{"compound": "NbAs", "space_group": "I41md", "system": "(100) surface, 5.2 Å film", "method": "HSE03", "remark": "doubtful: the step to a band edge, which was taken from another method's bands, may not hold here", "calculated band gap [eV]": 0.00, "observed": "bulk NbAs (I41md): band gap 0 eV (metallic, no gap)"}